rhodochrosite (manganese(II) carbonate) (#167) by rev-vdW-DF2 → isotropic shear modulus 45.2 GPa, isotropic Young's modulus 119 GPa, isotropic Poisson's ratio 0.311, elastic constant C11 206 GPa, elastic constant C12 87.2 GPa, elastic constant C13 69.6 GPa [measured: C11 = 224 GPa (Brillouin scattering), C12 = 93 GPa (Brillouin scattering), C13 = 76 GPa (Brillouin scattering)]
rutile ferrous fluoride by MS2 → spin moment of Fe 3.34 μB [measured: ordered moment = 3.93 μB (rutile, single crystal, for Fe, high-energy nonresonant magnetic x-ray diffraction)]
orthorhombic Pb₂V₃O₁₈Se₅ (#62) by DFT (PBE) → lattice constant a 17.542 Å, lattice constant b 10.912 Å, lattice constant c 9.207 Å [measured: a = 17.013, b = 10.71, c = 9.059 Å (293 K, diffraction, on the paper's own axes)]
wakefieldite (yttrium vanadate) by B3LYP (remark: the highest polar mode's) → TO phonon at Γ 808 cm⁻¹
Pb4FeSb6S14 (P21/c) by vdW-DF-cx (remark: it relaxed far from the starting structure) → calculated least direct gap 0.35 eV
monoclinic tungsten violet oxide by RPBE → spin moment of W 0.00 μB
monoclinic sodium octaborate (#14) by HSE06 hybrid DFT → volume 10.9 Å³ per atom [measured: volume = 10.70 Å³/atom (diffraction)]
orthorhombic Rb₄GeP₄Se₁₂ (#29) by optB86b-vdW → volume 29.6 Å³ per atom [measured: volume = 30.18 Å³/atom (293 K, diffraction)]
rhombohedral sodium lutetium sulfide (#166) by r2SCAN meta-GGA → volume 21.6 Å³ per atom [measured: volume = 21.49 Å³/atom (293 K, diffraction)]
monoclinic Rb₂Zn₃Se₄O₁₂ (#14) by DFT (PBEsol) → energy of formation -1.26 eV per atom
α-germanium, using the r²SCAN-relaxed structure by mBJ → calculated least direct gap 0.88 eV
CsYCdSe3 (Cmcm), on the r2SCAN+rVV10 structure by mBJ → calculated least direct gap 3.07 eV [measured: optical gap = 2.54 eV (for light along the 11.1 Å axis, at an unstated temperature, by optical absorption, on a single crystal)]
B6P (R-3m) by HSE06 hybrid DFT → calculated least direct gap 3.48 eV
orthorhombic ZnDyCsTe₃ (#63) by revPBE+D3 → energy of formation -1.04 eV per atom
vacancy-ordered double perovskite cesium hexabromotellurate by r2SCAN+rVV10, corrected for spin-orbit coupling → calculated band gap 2.01 eV [measured: optical gap = 2.2 eV (optical)]
BaNiF4 (Cmc21), on the r2SCAN structure by HSE06 hybrid DFT (remark: on the structure from r²SCAN) → electronic permittivity 2.40